DFT results

Ga3B4P7 (I-4m2) (at 3 GPa) was studied in r2SCAN meta-GGA (remark: without LO-TO splitting), where its highest Γ-point phonon frequency equals 734 1/cm.
AlBiO3 (C2/m, No. 12) ((001) plane strained biaxially by +2%) was studied in DFT (PBEsol) (remark: without LO-TO splitting), where its highest Γ-point phonon frequency equals 631 1/cm.
Within DFT (PBEsol), vacancy-ordered double perovskite cesium zirconium bromide (remark: without LO-TO splitting) is found to have a highest Γ-point phonon frequency of 225 1/cm.
3R-tungsten disulfide (R3m, No. 160) was studied in optB88-vdW (remark: without LO-TO splitting), where its highest Γ-point phonon frequency equals 424 1/cm. Experimentally, WS2 (P63/mmc) has a highest zone-centre phonon of 438 cm⁻¹ (at 300 K, by infrared reflectance, on a pressed pellet).